First-principles data

- GaBAs2 (P-4m2, tetragonal): PET-OMAD-S+D3(BJ) (machine-learned potential) lowest zone-center optical phonon frequency (negative if imaginary) 102.0 1/cm
- GaAl4As4Sb (R3m, rhombohedral), under biaxial strain of -0.8% in the (0001) plane: GGA-PBE mean atomic volume 24.6 Å^3/atom
- CuGaSeTe (I2_12_12_1, orthorhombic), under biaxial strain of +2% in the (001) plane: PET-MAD-S 1.6 (machine-learned potential) mean atomic volume 24.9 Å^3/atom
- Zr4GeO10 (R-3m, rhombohedral): GGA-PBEsol mean atomic volume 10.5 Å^3/atom
- Sn2SeTe3 (P-6m2, hexagonal): rev-vdW-DF2 N(E) within ~0.4 eV of E_F 0.542 states/eV per atom
- CdCl2-type CoCl2 (R-3m, rhombohedral): B3LYP theoretical band gap 3.95 eV [measured: optical gap 3.35 eV (single crystal, charge-transfer absorption edge)]
- NaLiSe2 (P-3m1, trigonal): r²SCAN electron effective mass m* 0.31 m0
- c-Na3PS4: LDA B_0 33 GPa
- In2GaAlSb4 (Cm, monoclinic): SevenNet-0 (machine-learned potential) (remark: without LO-TO splitting) highest Γ-point phonon frequency 276 1/cm
- HfMoCN (P3m1, trigonal): optB86b-vdW N(E) within ~0.2 eV of E_F 0.682 states/eV per atom, avg. Fermi velocity v_F 3.206 10⁵ m/s
- NaSH (R3m, rhombohedral): TPSS theoretical band gap 3.58 eV
- In3P2As (Imm2, orthorhombic): r²SCAN theoretical band gap 0.68 eV
- Li2TaNbO6 (C2/m, monoclinic): GGA-PBE (remark: doubtful: it includes the strain energy of another functional's geometry) energy relative to the C2 ordering -0.666 meV/atom
- P5I2 (R-3m, rhombohedral): PBE+D3(BJ) mean atomic volume 21.0 Å^3/atom
- AuBiSn2O6 (Pmm2, orthorhombic): PBE0@PBE theoretical band gap 1.96 eV
- SrCl2 (P4_2/mnm, tetragonal): r²SCAN highest Γ-point phonon frequency of the simulation cell 233.3 1/cm, ΔE relative to Pnnm 1.12 meV/atom